InNa2SbI5Br (P1, triclinic) by MACE-MPA-0 (machine-learned potential) -> average volume per atom 41.7 Å^3/atom
CuBa2O2Cl (R-3m, rhombohedral) by HISS -> average volume per atom 24.8 Å^3/atom; vs experimental value: volume = 24.99 Å³/atom (diffraction)
Pb4S2SeTe (I-4m2, tetragonal), at 0.5 GPa by DFT-HSE06 -> average volume per atom 29.2 Å^3/atom
ZnTe (zinc telluride), +0.75% biaxial strain parallel to (111) by DFT-PBEsol -> average volume per atom 28.2 Å^3/atom; vs experimental value: unstrained ZnTe (F-43m): volume = 28.08 Å³/atom (diffraction)
AlYOSe2 (P4/nmm, tetragonal) by DFT-PBEsol -> average volume per atom 18.8 Å^3/atom
Pb3Sn3S2Se4 (P-3m1), +2.25% uniaxial strain along [1-100] by HISS+SOC -> average volume per atom 27.1 Å^3/atom
GaTiSc2C (P4/mmm, tetragonal) by DFT-r2SCAN -> average volume per atom 16.5 Å^3/atom
Sn2Pd3Ag2 (R3m, rhombohedral) by DFT (LDA) -> average volume per atom 17.4 Å^3/atom
AgYS2 (P2/m, monoclinic) by DFT-HSE06 -> average volume per atom 23.5 Å^3/atom
AuPSeS (P1, triclinic) by r2SCAN+D3(BJ) -> average volume per atom 22.7 Å^3/atom
Mo4Pt3Cu (Cmm2) by DFT-PBEsol -> average volume per atom 14.5 Å^3/atom
ZrGe (zirconium monogermanide) (P2_1/m, monoclinic) by DFT-PBEsol -> average volume per atom 18.3 Å^3/atom
AgCaSbO4 (I-4, tetragonal) by B1WC -> average volume per atom 19.3 Å^3/atom
La3Y3Zn3Al2Ga (Imm2) by DFT-HSE06 -> average volume per atom 25.3 Å^3/atom
alpha-yttrium sulfide fluoride (P4/nmm, tetragonal) by DFT-HSE06 -> average volume per atom 16.1 Å^3/atom; vs experimental value: YSF (P63/mmc): volume = 19.75 Å³/atom (diffraction)
GaVO4 (gallium vanadate) (C2/m, monoclinic) by r2SCAN+rVV10 -> average volume per atom 11.2 Å^3/atom
CuAu2Pt3 (P-3m1, trigonal), -1.5% uniaxial strain parallel to [1-100] by DFT-HSE06 -> average volume per atom 15.3 Å^3/atom
ZrScN (P-6m2, hexagonal), +1.5% biaxial strain parallel to (11-20) by DFT-r2SCAN -> average volume per atom 16.3 Å^3/atom
Sr2PtP (Amm2) by DFT-HSE06 -> average volume per atom 26.5 Å^3/atom
PbSnSr6NF (F-43m, cubic) by PBEsol+D3(BJ) -> average volume per atom 26.5 Å^3/atom
Au2HPS4 (P1, triclinic) by DFT-r2SCAN -> average volume per atom 24.0 Å^3/atom
TaZrYO6 (P4_2nm, tetragonal) by DFT-r2SCAN -> average volume per atom 13.0 Å^3/atom
AgSrSi3 (I4mm, tetragonal) by DFT-PBEsol -> average volume per atom 19.2 Å^3/atom
InTe (indium monotelluride) (R-3m, rhombohedral), -2.4% biaxial strain parallel to (0001) by rev-vdW-DF2 -> average volume per atom 35.2 Å^3/atom; vs experimental value: unstrained InTe (Fm-3m): volume = 29.22 Å³/atom (diffraction)
Zr3VN4 (Pmm2) by r2SCAN+D3(BJ)-ATM -> average volume per atom 11.1 Å^3/atom
Sc2BaAs2 (I4/mmm, tetragonal) by DFT-r2SCAN -> average volume per atom 27.1 Å^3/atom
ScCa2S3 (P-3m1, trigonal) by DFT-HSE06 -> average volume per atom 20.8 Å^3/atom
BSi2P (I-42d) by DFT-PBEsol -> average volume per atom 15.1 Å^3/atom
Pb3Zr4Y4Sb (I4mm, tetragonal) by HSE12s -> average volume per atom 26.5 Å^3/atom
1T-tin(IV) selenide by PET-OMAD-S+D3(BJ) (machine-learned potential) (remark: doubtful: it relaxed to a cell whose proportions differ from the given one's by over 8%) -> average volume per atom 23.3 Å^3/atom; vs experimental value: volume = 25.74 Å³/atom (diffraction)
Sn3Ca2O8 (C2/m, monoclinic), -2% uniaxial strain parallel to [010] by DFT-PBEsol -> average volume per atom 13.7 Å^3/atom
Y2NiZnSi2 (Pmm2) by r2SCAN+rVV10 -> average volume per atom 18.8 Å^3/atom